DFT results

BaSb2 (P6/mmm) by GGA-PBE => density of states within about 0.2 eV of the Fermi level 0.635 states/eV per atom, mean Fermi velocity 4.874 10⁵ m/s
Cu3Al (Pmmn) by MACE-MPA-0 (machine-learned potential) => volume 12.4 Å³ per atom
PdNi3SiGe3 (Pm), +1.12% shear strain between [001] and [010] by GGA-PBEsol => mean distance to the nearest neighbour 2.344 Å, shortest distance from Pd to its first shell of neighbours 2.420 Å, longest distance from Pd to its first shell of neighbours 2.874 Å
InGaP2 (Pmn21) by DFT-LDA => hole mass (harmonic mean over directions) 0.160 m_e
WMo2 (P-3m1), +1.2% (0001) biaxial strain by PET-OMat-S (machine-learned potential) => volume 16.1 Å³ per atom
Na6ZnSn2 (C2/m) by r²SCAN => volume 27.9 Å³ per atom [measured: volume = 28.26 Å³/atom (293 K, diffraction)]
Zr3GeO8 (Immm), +2% uniaxial strain along [010] by GGA-PBE => volume 12.5 Å³ per atom [measured: unstrained Zr3GeO8 (I-42m): volume = 10.91 Å³/atom (diffraction)]
Sr2HfPbO6 (P4/m) by HSE06@PBE => theoretical band gap 2.79 eV
ordered CdSe0.5Te0.5 (R-3m) by DFT-LDA => volume 23.6 Å³ per atom
InPS4 (I-4), uniaxial strain ε = +1% along [100] by MACE-MPA-0 (machine-learned potential) => volume 25.6 Å³ per atom [measured: unstrained InPS4 (I-4): volume = 23.87 Å³/atom (diffraction)]
Al2Ga4P3As3 (P1), -1% uniaxial strain along [010] by r²SCAN => volume 21.4 Å³ per atom
wurtzite ZnS (P63mc) by GGA-PBE => elastic constant C33 136.3 GPa, elastic constant C44 27.64 GPa [measured: C33 = 140.8 GPa, C44 = 29 GPa (single crystal, ultrasonic)]